Calculated properties

With EAM (force field), we obtain for tetragonal AuNi (P4/nmm, no. 129) (at p = 2 GPa) (remark: doubtful: it relaxed to a cell whose proportions differ from the given one's by over 8%; without LO-TO splitting) a highest optical phonon frequency at Γ of 228 cm^-1.

With SevenNet-l3i5 (machine-learned potential), we obtain for monoclinic RuW2Ta (C2/m, no. 12) (remark: without LO-TO splitting) a highest optical phonon frequency at Γ of 211 cm^-1.

Calculations on tetragonal PbSn2Si (I-42d, no. 122) (-2% [110] uniaxial strain) with GGA-PBEsol (remark: without LO-TO splitting) yield a highest optical phonon frequency at Γ of 325 cm^-1.

Calculations on tetragonal CdHf5 (P4/mmm, no. 123) (+1% [100] uniaxial strain) with r²SCAN (remark: without LO-TO splitting) yield a highest optical phonon frequency at Γ of 144 cm^-1.

With HSE, we obtain for orthorhombic Hg2Cd5S6Se (Imm2, no. 44) (+2% [100] uniaxial strain) (remark: without LO-TO splitting) a highest optical phonon frequency at Γ of 284 cm^-1.

With GGA-PBEsol, we obtain for rhombohedral Zn4CdO5 (R3m, no. 160) (+2% biaxial strain parallel to (0001)) (remark: without LO-TO splitting) a highest optical phonon frequency at Γ of 549 cm^-1.

With Stillinger-Weber (force field), we obtain for orthorhombic Hg2Cd3S4Te (Imm2, no. 44) (at p = 4 GPa) (remark: without LO-TO splitting) a highest optical phonon frequency at Γ of 394 cm^-1.

With r²SCAN, we obtain for cubic Mg2GeO4 (Fd-3m, no. 227) (-1.5% [001] uniaxial strain) (remark: without LO-TO splitting) a highest optical phonon frequency at Γ of 777 cm^-1. In experiments on unstrained Mg2GeO4 (Fd-3m), the highest zone-centre phonon is 777 cm⁻¹ (powder, Raman).